Simulation summary

blue gold (AuIn2) was studied in PBE, where its DOS within ~0.2 eV of E_F equals 0.354 states/eV per atom and its ⟨v_F⟩ equals 11.50 10⁵ m/s. SiGe (P3m1) was studied in Tersoff (force field), where its cell volume per atom equals 21.3 Å³/atom. Experimentally, unstrained Si3N4 (P63/m) has a highest zone-centre phonon of 1047 cm⁻¹ (Raman). Within PBEsol, β-Si3N4 (+3.6% biaxial strain in the (0001) plane, other dimensions held) (remark: without LO-TO splitting) is found to have a highest phonon wavenumber at q = 0 (without LO–TO splitting) of 957 cm^-1. In experiments on HfO2 (phase not stated) at ambient pressure, the static permittivity is 25 (bulk value). HfO2 (P42/nmc, tetragonal) (at 7.5 GPa) was studied in PBE (remark: doubtful), where its static k value equals 52.3. Within rev-vdW-DF2, ordered ZrS0.25Se1.75 (Pm, monoclinic) is found to have a cell volume per atom of 25.3 Å³/atom. As measured, HfS (P-6m2) has a = 3.375, c = 3.435 Å (hexagonal). Within PBEsol, WC-type HfS (P-6m2, hexagonal) is found to have a density of 10.54 g/cc, a ⟨d_NN⟩ of 2.579 angstrom, a lattice parameter a of 3.353 angstrom, a length of lattice vector c of 3.407 angstrom and a mean Hf-site bond distance (CN = 6) of 2.579 angstrom. IrNi2Cu2Al5 (Cm, monoclinic) was studied in PBE, where its distance from aluminum to the closest atom in its first coordination shell equals 2.385 angstrom and its longest Al bond length in the first coordination shell equals 3.104 angstrom. Fe4Co3Ni (P4/mmm, tetragonal) (P4/mmm order with 33% unlike pairs) was studied in PBE, where its net magnetization equals 2.13 Bohr magnetons per atom. ordered Na1.5Li1.5As (P3m1, trigonal) was studied in PBE (remark: without LO-TO splitting), where its highest phonon wavenumber at q = 0 (without LO–TO splitting) equals 330 cm^-1. Sr2ZnBi2 (Ibam, orthorhombic) (+2.4% uniaxial strain along [001], other dimensions held) was studied in r2SCAN, where its elastic strain energy equals 3.296 meV per atom and its uniaxial stress (tension positive) equals 1.343 GPa. In the lab, Mg0.5Zn0.5O (alloy, P63mc) shows a band gap of 4.5 eV (film). Within PBEsol+D3(BJ), ordered Mg0.5Zn0.5O (R3m, rhombohedral) (+2.4% biaxial strain in the (0001) plane, other dimensions held) is found to have a theoretical E_gap of 1.55 eV. PbCdSe2 (Pmn21, orthorhombic) was studied in PBE, where its theoretical lowest direct bandgap equals 0.984 eV. Within PBE+D4, ordered GaTe0.25Se0.75 (P3m1, trigonal) is found to have a hole effective mass (harmonic mean over directions) of 0.145 m0. EuAl2Si2 (P-3m1) was studied in PBEsol, where its ΔH_f equals -0.39 eV per atom. Within PBEsol, Zr4CN2 (I4/mmm, tetragonal) (+2% uniaxial strain along [110]) is found to have a strain averaged over the two transverse directions of -0.623 %. ordered Hf0.25Ti0.75O2 (C222, orthorhombic) (at 16 GPa) was studied in HSE06, where its theoretical E_gap equals 3.61 eV. Within MACE-MPA-0 (machine-learned potential), Al5N2P3 (Imm2, orthorhombic) is found to have a min. optical phonon freq. at Γ (imag. as negative) of 113.5 cm^-1. Measurements on SrSe (Fm-3m) find a volume of 30.23 Å³/atom (diffraction). Within r2SCAN, rock-salt SrSe (Fm-3m, cubic) is found to have a cell volume per atom of 30.9 Å³/atom. HfMoS4 (P-6m2) was studied in PBE+D3(BJ), where its elastic stiffness c44 equals 9.23 GPa and its Hill-averaged Poisson ratio equals 0.285. Within PBEsol, Ag2HgSiO4 (Pc, monoclinic) is found to have a distance from mercury to the closest atom in its first coordination shell of 2.250 angstrom and a longest Hg bond length in the first coordination shell of 2.354 angstrom. GaAlO3 (R32) (+2% biaxial strain in the (0001) plane) was studied in PBEsol, where its cell volume per atom equals 9.4 Å³/atom. GaAl2 (P-3m1) (+1.2% biaxial strain in the (0001) plane) was studied in PET-OMat-S (machine-learned potential), where its cell volume per atom equals 17.3 Å³/atom. HfWV2O8 (Cmmm) (spins alternating (110) planes) was studied in PBE, where its DOS within ~0.4 eV of E_F equals 0.532 states/eV per atom, its max. atomic spin moment m_s equals 1.565 μ_B and its total energy referenced to the ferromagnetically initialised calculation equals 21.22 meV per V atom. In experiments on PtNi (disordered, Fm-3m), the saturation moment per atom is 0.25 μB (disordered, vibrating sample magnetometer). PtNi (R-3m) was studied in LDA, where its net magnetization equals 0.46 Bohr magnetons per atom.